{"formula": "CsCl-type TiRu", "case": "uniaxially strained by +2% along [001]", "xc": "SevenNet-l3i5 (machine-learned potential)", "volume [Å3/atom]": 14.8, "observed": "unstrained TiRu (Pm-3m): volume 14.42 Å³/atom (diffraction)"}
{"formula": "Ba4AuMnO6", "sg": "Cmcm", "xc": "PBE+U", "volume [Å3/atom]": 18.9}
{"formula": "Ti4AlN3", "sg": "P63/mmc", "case": "+1.2% uniaxial strain along [11-20]", "xc": "PET-MAD-S 1.6 (machine-learned potential)", "volume [Å3/atom]": 11.4, "observed": "unstrained Ti4AlN3 (P63/mmc): volume 11.33 Å³/atom (diffraction)"}
{"formula": "BaSrSnTiO6", "sg": "Pmmm", "case": "+1% uniaxial strain along [001]", "xc": "GGA-PBEsol", "volume [Å3/atom]": 13.1}
{"formula": "ZrTi3Si3Ge", "sg": "Pm", "xc": "PET-OMat-S (machine-learned potential)", "volume [Å3/atom]": 16.0}
{"formula": "Ge5SiN8", "sg": "R-3m", "case": "biaxial ε_∥ = -0.8%, (0001) plane", "xc": "PET-OMat-S (machine-learned potential)", "volume [Å3/atom]": 9.8}
{"formula": "HfZrN2", "sg": "P4/nmm", "xc": "SevenNet-0 (machine-learned potential)", "volume [Å3/atom]": 12.0}
{"formula": "W2CoAl5", "sg": "P4/mmm", "case": "uniaxially strained by +1% along [100]", "xc": "PW91", "volume [Å3/atom]": 14.8}
{"formula": "Fe3Pb2", "sg": "R-3m", "xc": "GGA-PBEsol", "volume [Å3/atom]": 16.7}
{"formula": "ZrCrN2", "sg": "P4/mmm", "xc": "PET-OMat-S (machine-learned potential)", "volume [Å3/atom]": 10.9}
{"formula": "GeO2", "sg": "P1", "xc": "GGA-PBEsol", "volume [Å3/atom]": 19.5, "observed": "GeO2 (P42/mnm): volume 9.26 Å³/atom (diffraction)"}
{"formula": "Mg3ZnO4", "sg": "Pm-3m", "case": "biaxial ε_∥ = -1%, (001) plane", "xc": "rigid-ion Morse (force field)", "volume [Å3/atom]": 9.3}
{"formula": "CuAu-ordered GaAlAs2", "xc": "r2SCAN+rVV10", "volume [Å3/atom]": 22.7}
{"formula": "Mg2STe", "sg": "P3m1", "xc": "GGA-PBEsol", "volume [Å3/atom]": 27.5}
{"formula": "SiO2", "sg": "P1", "case": "biaxial ε_∥ = -3.6%, (001) plane", "xc": "GGA-PBEsol", "volume [Å3/atom]": 16.4, "observed": "unstrained SiO2 (P1): volume 14.74 Å³/atom (diffraction)"}
{"formula": "HfMoTi2O8", "sg": "C222", "xc": "PET-OMat-S (machine-learned potential)", "volume [Å3/atom]": 12.8}
{"formula": "CuHfN2", "sg": "P3m1", "case": "uniaxially strained by -4.5% along [0001]", "xc": "GGA-PBE", "volume [Å3/atom]": 11.6}
{"formula": "Cu3AgN", "sg": "Pm-3m", "xc": "PET-OMat-S (machine-learned potential)", "volume [Å3/atom]": 12.2}
{"formula": "CaFCl", "sg": "P4/nmm", "case": "biaxial ε_∥ = -0.75%, (001) plane", "xc": "LDA", "volume [Å3/atom]": 15.7, "observed": "unstrained CaFCl (P4/nmm): volume 17.23 Å³/atom (diffraction)"}
{"formula": "SnGeSi4N8", "sg": "Pm", "xc": "PET-MAD-S 1.6 (machine-learned potential)", "volume [Å3/atom]": 11.7}
{"formula": "Hf4S7Se", "sg": "P3m1", "case": "biaxial ε_∥ = -0.75%, (0001) plane", "xc": "MACE-MPA-0+D3(BJ) (machine-learned potential)", "volume [Å3/atom]": 21.6}
{"formula": "Mo3WS8", "sg": "Imm2", "case": "biaxial ε_∥ = +2%, (010) plane", "xc": "GFN1-xTB (tight binding)", "remark": "doubtful: it relaxed to a cell whose proportions differ from the given one's by over 8%", "volume [Å3/atom]": 18.2}
{"formula": "ZrSn3C4", "sg": "Pm", "case": "pressurized to 3 GPa", "xc": "GGA-PBE", "volume [Å3/atom]": 15.8}
{"formula": "W2Mo3", "sg": "C2/m", "case": "uniaxially strained by -0.75% along [100]", "xc": "EAM (force field)", "volume [Å3/atom]": 15.8}